{"compound": "Pt3Zr5", "space_group": "P-4m2", "method": "EAM (force field)", "elastic constant C11 [GPa]": 215.3, "elastic constant C12 [GPa]": 75.41, "elastic constant C13 [GPa]": 87.54, "elastic constant C33 [GPa]": 230.9, "elastic constant C44 [GPa]": 7.29}
{"compound": "TiNbSb", "space_group": "I4mm", "method": "vdW-DF3-opt2", "cell volume per atom [Å3/atom]": 18}
{"compound": "GeSi3O8", "space_group": "C2/m", "system": "on the lattice of SnSi3O8", "method": "DD-r2SCANH", "calculated Eg [eV]": 6.2}
{"compound": "Ga2CuHf", "space_group": "P4/mmm", "system": "lattice parameters set to TaCuGa2 values", "method": "BLYP", "density of states N(E) averaged over approximately EF ± 0.2 eV [states/eV per atom]": 0.324, "Fermi-surface average of vF [10⁵ m/s]": 6.732}
{"compound": "CsRbCd2P2", "space_group": "P4mm", "system": "+0.8% biaxial strain in the (001) plane", "method": "DFT (r2SCAN)", "lowest ω_opt(Γ) (< 0 if imaginary) [cm^-1]": 60.29}
{"compound": "Al2CuNiZn2Ti2", "space_group": "P-4m2", "method": "SevenNet-l3i5 (machine-learned potential)", "cell volume per atom [Å3/atom]": 14}
{"compound": "Ga3CoLa", "space_group": "I4mm", "method": "DFT (PBEsol)", "density of states N(E) averaged over approximately EF ± 0.2 eV [states/eV per atom]": 0.802, "VRH shear modulus G [GPa]": 35.20, "isotropic Young's modulus in the Voigt–Reuss–Hill (VRH) scheme [GPa]": 93.71, "elastic constant C11 [GPa]": 139.4, "elastic constant C12 [GPa]": 46.44, "elastic constant C13 [GPa]": 83.26}
{"compound": "tin diselenide", "space_group": "C2221", "method": "DFT (PBEsol)", "lowest ω_opt(Γ) (< 0 if imaginary) [cm^-1]": -27.91}
{"compound": "BiSc3Se6", "space_group": "Pm", "method": "rVV10", "electron effective mass m* [m_e]": 0.93}
{"compound": "BiCa4Te2I", "space_group": "I4/mmm", "method": "DFT (PBEsol)", "remark": "doubtful", "low-frequency dielectric constant": 14}
{"compound": "VWTaRu", "space_group": "F-43m", "method": "DFT-LDA", "cell volume per atom [Å3/atom]": 15}
{"compound": "MnPb2", "space_group": "I4/mcm", "system": "+1.5% shear strain between [110] and [001]", "method": "DFT (PBEsol)", "density of states N(E) averaged over approximately EF ± 0.2 eV [states/eV per atom]": 0.676, "maximum spin magnetic moment on a single atom [Bohr magnetons]": 3.518, "energy relative to the unstrained structure [meV per atom]": 0.369, "shear stress σs [GPa]": 0.344}
{"compound": "LT-zirconium molybdate", "system": "+1% uniaxial deformation along [001]", "method": "DFT (PBEsol)", "remark": "without LO-TO splitting", "highest optical phonon frequency at Γ [cm^-1]": 997}
{"compound": "vanadium ditelluride", "space_group": "R3m", "method": "hybrid DFT (HSE06)", "magnetic moment per atom [Bohr magnetons per atom]": 0.3}
{"compound": "PtMn2W", "space_group": "P4/mmm", "method": "DFT (PBEsol)", "cell volume per atom [Å3/atom]": 13}
{"compound": "gallium nitride", "space_group": "P63/mmc", "lab value": "GaN (wurtzite, P63mc): band gap 3.4 eV (at Γ)", "method": "revPBE0", "calculated Eg [eV]": 3.4}
{"compound": "magnesium germanium nitride", "space_group": "R3m", "system": "uniaxial ε_[0001] = +1%, ε⊥ = 0", "lab value": "MgGeN2 (Pna21): band gap 4.28 eV (film, optical transmittance)", "method": "r2SCAN50", "calculated direct gap Eg,dir [eV]": 4.635, "energy relative to the unstrained structure [meV per atom]": 1.157, "σ (uniaxial, tension positive) [GPa]": 3.516}
{"compound": "Sn5HfSe12", "space_group": "C2", "method": "SG4", "remark": "doubtful: it relaxed to a cell whose proportions differ from the given one's by over 8%", "electron effective mass m* [m_e]": 0.63}
{"compound": "Al3TlP4", "space_group": "P3m1", "method": "DFT-LDA", "elastic constant C13 [GPa]": 41.56, "elastic constant C33 [GPa]": 166.0, "elastic constant C44 [GPa]": 33.09, "Poisson's ratio νH in the Hill approximation": 0.281, "aggregate compressional wave velocity VP [km s⁻¹]": 5.844, "transverse acoustic velocity vT in polycrystalline form [km s⁻¹]": 3.224}
{"compound": "barium zincate", "space_group": "Cmcm", "system": "at 15 GPa", "lab value": "BaZnO2 (P3121) at ambient pressure: volume 16.84 Å³/atom (diffraction)", "method": "DFT (r2SCAN)", "cell volume per atom [Å3/atom]": 14}
{"compound": "Ge3Ga3Sb3Se2S", "space_group": "P31m", "method": "SevenNet-0+D3(BJ) (machine-learned potential)", "cell volume per atom [Å3/atom]": 25}
{"compound": "beta-gallium(II) sulfide", "system": "uniaxial ε_[0001] = -2.25%, ε⊥ = 0", "method": "DFT-LDA", "energy relative to the unstrained structure [meV per atom]": 1.631, "σ (uniaxial, tension positive) [GPa]": -0.896}
{"compound": "Sr4CoAu", "space_group": "P4/mmm", "method": "r2SCAN+SOC", "density of states N(E) averaged over approximately EF ± 0.4 eV [states/eV per atom]": 0.880, "maximum spin magnetic moment on a single atom [Bohr magnetons]": 1.339, "magnitude of the largest atomic orbital magnetic moment [Bohr magnetons]": 0.059}
{"compound": "Al2GeSe", "space_group": "I-42d", "method": "rSCAN", "remark": "doubtful: it includes the strain energy of another functional's geometry", "formation energy [eV/atom]": -0.4}
{"compound": "Cd4SnSe5", "space_group": "I-4", "method": "r2SCAN+rVV10+SOC", "cell volume per atom [Å3/atom]": 30}
{"compound": "GaCuMg4", "space_group": "I422", "system": "(100)-plane biaxial strain: +3%, cell clamped out of plane", "method": "PET-MAD-S 1.6 (machine-learned potential)", "lowest ω_opt(Γ) (< 0 if imaginary) [cm^-1]": 107.9}
{"compound": "kesterite Cu2ZnSnSe4", "space_group": "I-4", "lab value": "Cu2ZnSnSe4 (I-42m): volume 22.93 Å³/atom (diffraction)", "method": "DFT (PBEsol)", "cell volume per atom [Å3/atom]": 23}
{"compound": "Sn2Ge5Pb", "space_group": "R3m", "method": "DFT (PBEsol)", "remark": "without LO-TO splitting", "highest optical phonon frequency at Γ [cm^-1]": 259}
{"compound": "ordered ScTe0.5Se0.5", "space_group": "P-6m2", "system": "uniaxial ε_[0001] = +4.5%, ε⊥ = 0", "method": "DFT (r2SCAN)", "density of states N(E) averaged over approximately EF ± 0.2 eV [states/eV per atom]": 0.756, "Fermi-surface average of vF [10⁵ m/s]": 2.857, "directionally averaged bare plasma frequency [eV]": 2.790, "bare in-plane plasma frequency ωp,ab [eV]": 2.696, "Drude plasma energy ħω_p along the c axis [eV]": 2.969, "mean ρ0 × λ over crystal directions [10⁻¹⁶ Ω m²]": 21.58}
{"compound": "zinc tin antimonide", "space_group": "Cm", "method": "DFT (r2SCAN)", "cell volume per atom [Å3/atom]": 32}
{"compound": "1T-manganese diselenide", "system": "+0.75% equibiaxial strain in (0001)", "lab value": "unstrained MnSe2 (pyrite, Pa-3): ordered moment 5 μB (for Mn)", "method": "MS-PBEl", "density of states N(E) averaged over approximately EF ± 0.2 eV [states/eV per atom]": 0.231, "Fermi-surface average of vF [10⁵ m/s]": 4.196, "spin polarization ratio near the Fermi energy [%]": 80.23, "maximum spin magnetic moment on a single atom [Bohr magnetons]": 3.301}
{"compound": "In5Tl3S4", "space_group": "P3m1", "method": "PET-MAD-S 1.6 (machine-learned potential)", "VRH shear modulus G [GPa]": 13.69, "isotropic Young's modulus in the Voigt–Reuss–Hill (VRH) scheme [GPa]": 35.26, "highest Γ-point phonon frequency of the simulation cell [cm^-1]": 213.2, "E_mix (ref. In2S and Tl2S, both P-3m1) [meV per atom]": -11.06, "Poisson's ratio νH in the Hill approximation": 0.288, "aggregate compressional wave velocity VP [km s⁻¹]": 2.626}